Computed values

## ordered Ga0.4Al0.6Sb [C2], tin dopant on a gallium site, site fraction 1/6
r²SCAN results
remark: doubtful
substitution energy: 1.21 eV

## Y2TaNbO8 [C2]
PBE results
bulk elastic modulus: 142 GPa

## InGaZnO4 [R3m]
PBE results
E_form: -1.62 eV atom⁻¹

## alpha-KHF2 [I4/mcm]
RPBE results
E_form: -2.35 eV atom⁻¹
experiment: formation enthalpy -221.72 kcal/mol (α, 298 K)

## Ni3Cu2 [I4/mmm]
PBEsol results
atomic volume: 10.7 Å3/atom

## W2Pt4NiSi5 [Pm]
AM05 results
remark: doubtful: it includes the strain energy of another functional's geometry
E_form: -0.46 eV atom⁻¹

## Al2CTe(11-20) surface [R3m], film thickness 9.1 Å
PBEsol results
average nearest-neighbor distance ⟨d_NN⟩: 2.100 angstrom
slab thickness between the outermost nuclei: 8.441 angstrom
smallest interatomic separation: 1.850 angstrom

## WMoS2Te2, sheet
revPBE results
remark: doubtful
electron affinity χ: 4.67 eV

## SnSiC2 [P3m1], neutral Sn vacancy (site 1 of 3), 36-atom cell
HSE06 results
remark: doubtful: the moment doesn't fit the electron count, so bands are partly filled on this k-mesh
calculated largest energy gap near the Fermi level: 0.371 eV
calculated occupied-unoccupied gap: 0.000 eV
net μ_spin per cell: 3 μ_B
maximum site-projected spin moment: 0.411 μ_B

## rutile TiO2(001) surface, film thickness 5.9 Å
HSEsol results
E_vac − E_VBM: 7.98 eV
experiment: ionisation energy 7.36 eV (single crystal, (001) face, photoelectron spectroscopy)

## ScIn3Al2N6 [Cm]
PBEsol0 results
calculated energy band gap: 2.98 eV

## Tl2Ga2SeTe2S [Pm]
PBEsol results
remark: doubtful: the cell and its end members may not have kept one structure
ΔE_mix vs. Pma2 Tl2Ga2SeTe3 and Pma2 Tl2Ga2SeS3: 12.58 meV atom⁻¹

## AlSb [F-43m], Sn substituting for Sb, 1 in 16
PBEsol results
substitution energy: 1.02 eV

## CuPt-ordered Ga0.5Al0.5As, neutral arsenic vacancy (next to 1 Al and 3 Ga), 28-atom supercell
PBE+D3 results
calculated largest energy gap near the Fermi level: 0.865 eV
calculated occupied-unoccupied gap: 0.000 eV

## NiAl2(001) surface [Immm], film thickness 16.0 Å
PBE results
density of states N(E) averaged over approximately E_F ± 0.2 eV: 0.474 states/eV per atom

## Ni, (11-20) thin film, roughly 8 Å in thickness, outermost Ni sites occupied by Co
PBE results
workfunction: 4.35 eV

## HfZrO4 [P-4m2], Ta substituting for Hf, 1 in 4
mBJ results
net μ_spin per cell: 1 μ_B
maximum site-projected spin moment: 0.779 μ_B

## ZnTe [F-43m], neutral zinc vacancy, 32-atom cell, Zn-rich growth conditions
PBE results
E_f: 2.34 eV

## In4GaP2Sb3 [Cm]
r²SCAN results
calculated energy band gap: 0.00 eV

## HfZrSn2S8 [P3m1], neutral tin vacancy (site 2 of 2), 36-atom supercell
PBE+D3(BJ) results
mean outward relaxation of the nearest neighbours around the defect: -0.257 angstrom
maximum change in position of a host atom: 1.954 angstrom

## V2AlO4 [Imma], titanium dopant on a vanadium site (6-fold site), site fraction 1/8
AM05 results
remark: doubtful: it includes the strain energy of another functional's geometry
substitution energy: -1.36 eV

## Li2SiO3 [Cmc2_1], neutral lithium on the silicon site, 48-atom supercell
LDA results
net μ_spin per cell: 3 μ_B
maximum site-projected spin moment: 0.882 μ_B

## Se [P3121], Si substituting for Se, 1 in 27
r²SCAN+D3(BJ) results
remark: doubtful: it includes the strain energy of another functional's geometry
substitution energy: 0.73 eV

## TiSn2Se6 [C2/m], 2D sheet, 2-layer
PBE+D3(BJ) results
cleaving energy: 0.43 J/m^2